DFT results

Calculations on lead titanate in P4mm with LDA yield a cell parameter a of 3.865 angstrom, a c-axis lattice parameter of 4.030 angstrom, a D_calc of 8.358 g/cm3, an average nearest-neighbor distance of 2.001 angstrom, a shortest O–neighbor distance in the first coordination shell of 1.794 angstrom and a longest O bond length in the first coordination shell of 1.952 angstrom. In experiments on it, a = 3.897, c = 4.144 Å (tetragonal) and the density is 7.78 g/cm³ (ceramic).
With PBE, we obtain for V2MnCoSb2 in R3m a cell parameter a of 4.136 angstrom, a c-axis lattice parameter of 19.93 angstrom, a D_calc of 7.747 g/cm3 and an average nearest-neighbor distance of 2.471 angstrom.
With PBEsol, we obtain for Zr3NbN4 in Cmmm a cell parameter a of 6.381 angstrom, a unit cell dimension b of 9.012 angstrom, a c-axis lattice parameter of 3.184 angstrom, a D_calc of 7.665 g/cm3, an average nearest-neighbor distance of 2.248 angstrom and a shortest N–neighbor distance in the first coordination shell of 2.242 angstrom.
With PBEsol, we obtain for B2 ScAg in Pm-3m a cell parameter a of 3.385 angstrom, a D_calc of 6.545 g/cm3 and an average nearest-neighbor distance of 2.931 angstrom. As measured, ScAg (Pm-3m) has a = 3.412 Å (diffraction).